| crystal | symmetry | system | functional | remark | formation energy from the elements [eV/atom] | observed |
|---|---|---|---|---|---|---|
| rhombohedral Y$_{2}$Ir$_{3}$Ga intermetallic | R-3m, no. 166 | - | r²SCAN | - | -0.91 | - |
| cubic Ti$_{3}$Ni intermetallic | Pm-3n, no. 223 | - | TPSS | doubtful: it includes the strain energy of another functional's geometry | -0.18 | - |
| orthorhombic Ge$_{2}$AsP | Amm2, no. 38 | 1 + 1 superlattice | HSE | doubtful: it includes the strain energy of another functional's geometry | 0.11 | - |
| monoclinic Cs$_{2}$SnGeCl$_{2}$Br$_{4}$ | Cm, no. 8 | 1 + 1 superlattice | GGA-PBEsol | - | -1.35 | - |
| tetragonal NiZn$_{3}$ intermetallic | I4/mmm, no. 139 | - | optB88-vdW | - | -0.24 | - |
| monoclinic NiZr intermetallic | P2$_{1}$/m, no. 11 | - | GGA-PBEsol | - | -0.48 | NiZr (Cmcm): formation enthalpy -97.1 kJ/mol (powder, calorimetry) |
| NiPdB | P4/mbm | 1 + 1 superlattice | SOGGA11 | - | -0.11 | - |
| monoclinic Ag$_{2}$ZnCdInGa | Pm, no. 6 | 1 + 1 superlattice | MACE-MPA-0 (machine-learned potential) | doubtful: it relaxed to a cell whose proportions differ from the given one's by over 8% | 0.02 | - |
| tetragonal CuAgCd$_{10}$ intermetallic | P4/mmm, no. 123 | 1 + 1 superlattice | r²SCAN | - | 0.04 | - |
| hafnium titanium cobalt boride HfTiCo2B6 | Amm2, orthorhombic | 1 + 1 superlattice | HSE | doubtful: it includes the strain energy of another functional's geometry | -0.63 | - |
| rhombohedral Y$_{2}$CSe | R3m, no. 160 | - | optB88-vdW | doubtful: it includes the strain energy of another functional's geometry | -1.35 | - |
| rhombohedral Ga$_{4}$AsPSb$_{2}$ | R-3m, no. 166 | 2 + 2 superlattice | GGA-PBEsol | - | -0.02 | - |